Simulation summary

* Pb3CdSeTe3 [Pmmm], -3.6% uniaxial strain along [010], other dimensions held: PET-OMat-S (machine-learned potential) wavenumber of the lowest-lying optical phonon at the Brillouin zone centre (negative if imaginary) 11.86 cm-1
* marcasite-type RuSb2 [Pnnm], -1% biaxial strain in the (001) plane: r2SCAN wavenumber of the lowest-lying optical phonon at the Brillouin zone centre (negative if imaginary) 94.62 cm-1
* ordered Al0.4Sc0.6N [Immm, No. 71]: PET-OMAD-S (machine-learned potential) wavenumber of the lowest-lying optical phonon at the Brillouin zone centre (negative if imaginary) 113.4 cm-1
* MgMn6Ga3As3 [P-6m2, No. 187]: PET-OMat-S (machine-learned potential) wavenumber of the lowest-lying optical phonon at the Brillouin zone centre (negative if imaginary) 94.25 cm-1
* TaZr3C4 [P-6m2, No. 187]: LDA wavenumber of the lowest-lying optical phonon at the Brillouin zone centre (negative if imaginary) 137.0 cm-1
* Co3PtTe4 [P2/m, No. 10]: MACE-MPA-0 (machine-learned potential) wavenumber of the lowest-lying optical phonon at the Brillouin zone centre (negative if imaginary) -48.25 cm-1
* ZrSnS4, nanosheet, +2.4% in-plane uniaxial strain perpendicular to the shortest lattice vector, other dimensions fixed: PBEsol wavenumber of the lowest-lying optical phonon at the Brillouin zone centre (negative if imaginary) 27.44 cm-1
* Hf4CAs4 [I4/mmm]: PET-OMat-S (machine-learned potential) wavenumber of the lowest-lying optical phonon at the Brillouin zone centre (negative if imaginary) 21.05 cm-1
* Bi2TiAlO6 [P4/mmm, No. 123]: SevenNet-l3i5 (machine-learned potential) wavenumber of the lowest-lying optical phonon at the Brillouin zone centre (negative if imaginary) -114.2 cm-1
* NaCuH2S2 [C2]: PBEsol wavenumber of the lowest-lying optical phonon at the Brillouin zone centre (negative if imaginary) 76.07 cm-1, average high-frequency dielectric constant 3.686
* ordered GaSe0.25S0.75 [Pm, No. 6]: PET-OMat-S (machine-learned potential) wavenumber of the lowest-lying optical phonon at the Brillouin zone centre (negative if imaginary) 58.24 cm-1
* TiNbN2 [R-3m, No. 166]: MACE-MPA-0 (machine-learned potential) wavenumber of the lowest-lying optical phonon at the Brillouin zone centre (negative if imaginary) 106.2 cm-1
* wurtzite indium arsenide, -3% equibiaxial strain in (0001), other strain components zero: PBEsol wavenumber of the lowest-lying optical phonon at the Brillouin zone centre (negative if imaginary) 34.49 cm-1
* titanium dioxide [P42/mnm, No. 136], with the lattice vectors of SnO2: rigid-ion Morse (force field) wavenumber of the lowest-lying optical phonon at the Brillouin zone centre (negative if imaginary) 158.0 cm-1
* Mg3SeTe2 [Imm2, No. 44], (010)-plane biaxial strain: +1.5%: PBEsol wavenumber of the lowest-lying optical phonon at the Brillouin zone centre (negative if imaginary) 49.76 cm-1
* GaAlN2 [P3m1], +2% biaxial strain in the (0001) plane: PBE wavenumber of the lowest-lying optical phonon at the Brillouin zone centre (negative if imaginary) 118.1 cm-1, average high-frequency dielectric constant 5.311, long-wavelength index of refraction (isotropic average) 2.304, birefringence (ne − no) 0.013; vs lab value: Al0.5Ga0.5N (alloy, P63mc): electronic permittivity = 4.4 (film, in the basal plane, infrared ellipsometry)
* ordered In0.5Ga0.5Te [R3m, No. 160]: PBE+D4 wavenumber of the lowest-lying optical phonon at the Brillouin zone centre (negative if imaginary) 36.22 cm-1
* AgCoO4 [Amm2]: SevenNet-0 (machine-learned potential) (remark: doubtful: it relaxed to a cell whose proportions differ from the given one's by over 8%) wavenumber of the lowest-lying optical phonon at the Brillouin zone centre (negative if imaginary) -84.04 cm-1
* NiAs-type SnCu: PBE wavenumber of the lowest-lying optical phonon at the Brillouin zone centre (negative if imaginary) 104.8 cm-1
* SrSi2 [P4132]: PET-OMat-S (machine-learned potential) wavenumber of the lowest-lying optical phonon at the Brillouin zone centre (negative if imaginary) 80.88 cm-1
* Ta3Mn3Sb2 [Pmm2, No. 25]: PET-OMat-S (machine-learned potential) wavenumber of the lowest-lying optical phonon at the Brillouin zone centre (negative if imaginary) 52.54 cm-1
* Li2SrGeS4 [I-42m, No. 121], (001)-plane biaxial strain: +1.6%: LDA wavenumber of the lowest-lying optical phonon at the Brillouin zone centre (negative if imaginary) 103.4 cm-1, average high-frequency dielectric constant 5.298, long-wavelength index of refraction (isotropic average) 2.302
* ordered InSe0.625S0.375 [Cm, No. 8]: PET-OMat-S+D3(BJ) (machine-learned potential) wavenumber of the lowest-lying optical phonon at the Brillouin zone centre (negative if imaginary) 18.53 cm-1
* GeSi2 [P-3m1], +2.4% biaxial strain in the (0001) plane: MACE-MPA-0 (machine-learned potential) wavenumber of the lowest-lying optical phonon at the Brillouin zone centre (negative if imaginary) 80.41 cm-1
* ordered Si0.5Ge0.5 [Ama2, No. 40], applied [001]–[010] shear of +1.5%: PBE wavenumber of the lowest-lying optical phonon at the Brillouin zone centre (negative if imaginary) 68.10 cm-1
* zinc germanium nitride [R3m, No. 160], -1% uniaxial deformation along [0001]: PET-OMAD-S+D3(BJ) (machine-learned potential) wavenumber of the lowest-lying optical phonon at the Brillouin zone centre (negative if imaginary) 118.0 cm-1
* rock-salt HfC [Fm-3m], -1% biaxial strain in the (001) plane: PBEsol wavenumber of the lowest-lying optical phonon at the Brillouin zone centre (negative if imaginary) 434.6 cm-1
* Ga7AlAs6Sb2 [Pm, No. 6]: GFN1-xTB (tight binding) wavenumber of the lowest-lying optical phonon at the Brillouin zone centre (negative if imaginary) 18.07 cm-1
* fluorite-type strontium chloride [Fm-3m, No. 225], (001)-plane biaxial strain: +1%: PBEsol wavenumber of the lowest-lying optical phonon at the Brillouin zone centre (negative if imaginary) 135.0 cm-1, average high-frequency dielectric constant 2.995, long-wavelength index of refraction (isotropic average) 1.731, birefringence (ne − no) -0.003; vs lab value: unstrained SrCl2 (Fm-3m): electronic permittivity = 2.86 (Lorentz-oscillator analysis of infrared reflectivity), refractive index = 1.65 (at 589 nm)
* Ge3Hf3N8 [P-6, No. 174]: PET-OMAD-S (machine-learned potential) wavenumber of the lowest-lying optical phonon at the Brillouin zone centre (negative if imaginary) 60.88 cm-1
* cubic strontium titanate: LDA (remark: doubtful) wavenumber of the lowest-lying optical phonon at the Brillouin zone centre (negative if imaginary) 51.97 cm-1
* ScAl3C3 [P63/mmc, No. 194], (0001)-plane biaxial strain: +2.25%: PBEsol wavenumber of the lowest-lying optical phonon at the Brillouin zone centre (negative if imaginary) -34.83 cm-1